DFT results

B4As3Sb (space group Cm) (ε_biax = -1% in the (001) plane) was studied in GLLB-SC, where its calculated band gap equals 1.12 eV.
ordered Hf0.5Ti0.5O2 (space group P2_1/m) was studied in DFT (PBE) (remark: doubtful), where its mean electron effective mass equals 2.49 m_e.
Within DFT-LDA, a sheet of CuSnO2 (remark: doubtful) is found to have a work function of 4.96 eV.
CdZn2S2Te (space group Imm2) was studied in DFT (PBE), where its lowest optical phonon at the zone centre (negative if imaginary) equals 47.23 cm⁻¹.
Ga2NP (space group P3m1) (uniaxial strain ∥ [0001]: +1.2%) was studied in r²SCAN+SOC, where its density of states within about 0.2 eV of the Fermi level equals 0.066 states/eV per atom.
rock-salt TlI was studied in DFT (PBE), where its calculated smallest direct gap equals 2.215 eV. When TlI (Cmcm) is measured, the band gap is 2.8 eV.
Within GFN1-xTB (tight binding), In2GaP2As (space group P3m1) is found to have an elastic constant C44 of 16.17 GPa, a Poisson's ratio (Hill average) of 0.344, a Vickers hardness (empirical estimate) of 3.376 GPa, a longitudinal speed of sound in a polycrystal of 4.434 km/s, a transverse speed of sound in a polycrystal of 2.162 km/s and an elastic Debye temperature of 246.5 K.
Within r2SCAN meta-GGA, WTiO4 (space group Cmmm) (ε_biax = +2.4% in the (001) plane) is found to have a density of states within about 0.2 eV of the Fermi level of 0.622 states/eV per atom.
NbTiN2 (space group P-6m2) was studied in DFT-LDA, where its density of states within about 0.2 eV of the Fermi level equals 0.455 states/eV per atom and its mean Fermi velocity equals 3.746 10⁵ m/s.
HfMo2N3 (space group P-6m2) was studied in DFT (PBEsol), where its formation energy equals -0.89 eV/atom.
Within PET-OMat-S (machine-learned potential), ordered Sc2FeIn0.5Al0.5 (space group Pmmm) is found to have a lowest optical phonon at the zone centre (negative if imaginary) of 70.51 cm⁻¹.
Al6P5As (space group P3m1) was studied in PBE+D3, where its calculated band gap equals 1.36 eV.
Within DFT (PBE), La4PdCoO8 (space group C2/m) is found to have a volume of 15.1 Å³/atom.
CsCl-type IrGa (space group Pm-3m) was studied in PW91, where its volume equals 14.5 Å³/atom. When it is measured, the volume is 13.55 Å³/atom (diffraction).
In4CuAg (space group I422) was studied in DFT (PBEsol), where its volume equals 20.4 Å³/atom.
Al5ScN6 (space group C2/m) (uniaxial strain ∥ [010]: -2%) was studied in mBJ, where its mean electron effective mass equals 0.60 m_e.
Y4Sc3InN8 (space group P2/m) (+1% uniaxial strain along [001]) was studied in DFT (PBEsol), where its hole mass (harmonic mean over directions) equals 0.428 m_e, its energy relative to the unstrained cell equals 1.251 meV/atom and its uniaxial stress, positive in tension equals 3.262 GPa.
Within revTPSS, TiO2 (anatase) is found to have a volume of 11.7 Å³/atom. As measured, it has a volume of 11.35 Å³/atom (298 K, diffraction).
Within DFT (PBE), ZnCuO2 (space group P3m1) is found to have a formation energy of -0.90 eV/atom.
PdCo3GeSi3 (space group R3) (uniaxial strain ∥ [0001]: -3.6%) was studied in MACE-MPA-0 (machine-learned potential), where its energy relative to the unstrained cell equals 12.97 meV/atom and its uniaxial stress, positive in tension equals -9.885 GPa.
Within r2SCAN meta-GGA, GaAlO3 (space group R32) (-3.6% biaxial strain in the (10-10) plane, other dimensions held) is found to have an energy relative to the unstrained cell of 45.97 meV/atom and a mean in-plane stress, positive in tension of -24.36 GPa.
CoHfB2 (space group I-4m2) was studied in DFT-LDA (remark: doubtful: it includes the strain energy of another functional's geometry), where its formation energy equals -0.57 eV/atom.
Within DFT-LDA, TlGaSe2 (space group P-6m2) (remark: doubtful: it includes the strain energy of another functional's geometry) is found to have a formation energy of -0.31 eV/atom.
AlScO3 (space group Cm) (ε_biax = -1.5% in the (100) plane) was studied in DFT (PBEsol), where its longest distance from Al to its first shell of neighbours equals 2.112 Å and its strain normal to the (100) plane equals 1.556 %.
ZnCd2Cl6 (space group C2/m) was studied in optB86b-vdW, where its calculated band gap equals 3.47 eV.
Co (space group Fm-3m) was studied in DFT (PBE), where its density equals 8.989 g/cm³, its mean distance to the nearest neighbour equals 2.488 Å, its lattice constant a equals 3.518 Å and its mean distance from the Co site to its 12 nearest neighbours equals 2.488 Å. Measurements on Co (Fm-3m) find a density of 8.79 g/cm³ (cubic, X-ray) and a = 3.54 Å.
Within DFT (PBEsol), α-GeTe (space group R3m) (ε_biax = +1.5% in the (0001) plane) is found to have a lowest optical phonon at the zone centre (negative if imaginary) of 57.35 cm⁻¹.
ordered Ca2AlTa0.5Nb0.5O6 (space group I4/mmm) was studied in MACE-MPA-0 (machine-learned potential), where its volume equals 12.0 Å³/atom.
tetragonal perovskite TiPbO3 (ε_biax = +1.2% in the (100) plane) was studied in DFT (PBE), where its static dielectric constant equals 32.1. When unstrained TiPbO3 (P4mm) is measured, the static permittivity is 210 (298 K).
Within DFT (PBEsol), ordered Cd0.5Mg0.5S0.5Se0.5 (space group P3m1) is found to have a lowest optical phonon at the zone centre (negative if imaginary) of 54.80 cm⁻¹.
ε-Fe was studied in WC (remark: doubtful), where its density of states within about 0.2 eV of the Fermi level equals 1.228 states/eV per atom and its mean Fermi velocity equals 3.576 10⁵ m/s.
Within PBE+D3(BJ), Ag2Ga2SSe3 (space group P3m1) is found to have a formation energy of 0.00 eV/atom.